First-principles data

Compound; Space group; System; measured; Method; Compression modulus [GPa]
Ba3Zn2Sb4; C2/m; -; -; HSE06; 34
tetragonal TiNbGe₂As₂; P4mm, tetragonal; -; -; HSE06; 143
rhombohedral SrZnAsI; R3̄m, rhombohedral; -; -; PET-OMat-S+D3(BJ) (machine-learned potential); 28
α-MgSO₄; -; at 5 GPa; MgSO4 (Cmcm): bulk modulus = 64.11 GPa (neutron powder diffraction to 6.4 GPa at room temperature); r²SCAN; 104